Ni2BeSi in Pmn21 / r2SCAN / mean atomic volume: 9.9 A^3/atom
BaCuGa in P63/mmc / r2SCAN / mean atomic volume: 26.7 A^3/atom
ferric antimonate (FeSbO4) in P2/c / HSE06 / mean atomic volume: 12.3 A^3/atom
Sn3Ta5O15 in Pc / r2SCAN / mean atomic volume: 14.0 A^3/atom
CaHf2ZrN4 in P21/m / r2SCAN / mean atomic volume: 12.3 A^3/atom
Ga2Al4O8(O2) in Pnnm / r2SCAN+rVV10 / mean atomic volume: 11.9 A^3/atom
Hf4Te3 in I4/mmm / r2SCAN+rVV10 / mean atomic volume: 23.4 A^3/atom
calcium ferrite-type CaAl2O4 in Pnma / r2SCAN / mean atomic volume: 9.4 A^3/atom; vs expt.: CaAl2O4 (P21/c): volume 12.73 Å³/atom (diffraction)
Ti2WB5 in Cmcm / r2SCAN / mean atomic volume: 9.0 A^3/atom
BaLa2NiO5 in Immm / r2SCAN+U / mean atomic volume: 15.5 A^3/atom
molybdenum monocarbide (MoC) in I41md / r2SCAN / mean atomic volume: 10.3 A^3/atom
CaAuC4 in P6/mmm / r2SCAN / mean atomic volume: 14.1 A^3/atom